DFT results

Q: What does BLYP give for MnCo2Sn4 (space group No. 166) (remark: doubtful: it includes the strain energy of another functional's geometry)?
A: The E_f is 0.39 eV atom⁻¹.

Task: estimate the r2SCAN result for TiSnPtSe6 (space group No. 8) (remark: doubtful).
Answer: m_e* 1.28 m_e

Task: estimate the B1WC result for ordered AlP0.625Sb0.375 (space group No. 6) (ε_biax = +1.5% in the (010) plane).
Answer: calculated energy gap 1.11 eV

Q: What does PBEsol give for IrRu2 (space group No. 139) (at the lattice parameters of IrPt2)?
A: The e-ph resistivity at 300 K (I ∥ ab) is 13.85 uOhm cm, the phonon-induced electrical resistivity in the c direction at 300 K is 16.11 uOhm cm, the dimensionless electron–phonon coupling λ_el-ph is 0.839 and the electronic mean free path ℓ at 300 K is 3.702 nm.

Task: estimate the SevenNet-0 (machine-learned potential) result for PdCd (space group No. 62) (remark: without LO-TO splitting).
Answer: highest optical phonon frequency at Γ 164 1/cm

Task: estimate the r²SCAN+rVV10 result for ordered Hf0.5Zr0.5S2 (space group No. 12) (under uniaxial strain of -4.5% in the [010] direction, other dimensions fixed).
Answer: calculated energy gap 0.70 eV

Task: estimate the TPSSh result for PbSi4C5 (space group No. 156).
Answer: calculated energy gap 0.60 eV

Task: estimate the HSE06 result for GaVO4 (space group F-43m).
Answer: calculated E_g^dir 5.567 eV

Q: What does r2SCAN give for ordered NaIn2I0.5Cl2.5 (space group No. 12) (remark: doubtful: the cell and its end members may not have kept one structure)?
A: The energy of mixing ΔE_mix (reference states: NaIn2I3 and NaIn2Cl3, both in space group Immm) is 4.898 meV per atom.

Task: estimate the PBEsol result for magnesium telluride (MgTe) (space group No. 136) (remark: without LO-TO splitting).
Answer: highest optical phonon frequency at Γ 274 1/cm

Q: What does MACE-MPA-0 (machine-learned potential) give for Co2PdSn4 (space group No. 166) (+2.25% (0001) biaxial strain, out-of-plane dimension fixed)?
A: The lowest q = 0 optical phonon frequency ν_opt (minus sign if imaginary) is 72.50 1/cm.

Task: estimate the SevenNet-l3i5 (machine-learned potential) result for CoGaAl2 (space group No. 63) (remark: without LO-TO splitting).
Answer: highest optical phonon frequency at Γ 351 1/cm

Task: estimate the PET-OMat-S (machine-learned potential) result for Y2Pt3RhAl2 (space group No. 156).
Answer: E_f -1.10 eV atom⁻¹

Task: estimate the LDA result for ScPd2Ga2 (space group No. 164).
Answer: D(E) averaged from about 0.2 eV below to about 0.2 eV above E_F 0.317 states/eV per atom

Task: estimate the PBEsol result for Al2B5N6P (space group No. 160) (ε_biax = +3% in the (0001) plane).
Answer: lowest q = 0 optical phonon frequency ν_opt (minus sign if imaginary) 110.9 1/cm

Q: What does PBEsol give for BaCu3O4 (space group No. 65) (ε_biax = +1% in the (010) plane)?
A: The mean atomic volume is 14.9 Å³/atom.
In the lab, unstrained BaCu3O4 (Cmmm) shows a volume of 14.97 Å³/atom (diffraction).

Task: estimate the HSE06 result for silicon carbide (SiC) (space group No. 136) (remark: without LO-TO splitting).
Answer: highest optical phonon frequency at Γ 940 1/cm
Measurements on SiC (3-layer polytype, F-43m) find a highest zone-centre phonon of 795 cm⁻¹ (Raman).

Q: What does r2SCAN give for ordered CdS0.75Se0.125Te0.125 (space group No. 160) (uniaxially strained by +1% along [0001])?
A: The average Poisson strain is -0.302 %.

Q: What does PBEsol give for Ti2VSi3 (space group No. 38) (ε_biax = +0.8% in the (100) plane)?
A: The mean atomic volume is 13.7 Å³/atom.

Q: What does HSE06 give for Mg2BiAsP2 (space group No. 1)?
A: The calculated energy gap is 1.34 eV.

Task: estimate the PET-OMAD-S (machine-learned potential) result for Hg5ZnSe2Te4 (space group P3m1).
Answer: bulk elastic modulus 44 GPa

Task: estimate the PBEsol result for In4Sn4Bi3Sb (space group No. 215).
Answer: calculated energy gap 0.00 eV

Q: What does HSE06 give for LaAg2Al3 (space group No. 191)?
A: The lowest q = 0 optical phonon frequency ν_opt (minus sign if imaginary) is 90.61 1/cm.

Q: What does OFR2 give for RbLiZnS2 (space group C2/c) (+3% biaxial strain in the (100) plane)?
A: The calculated energy gap is 2.77 eV.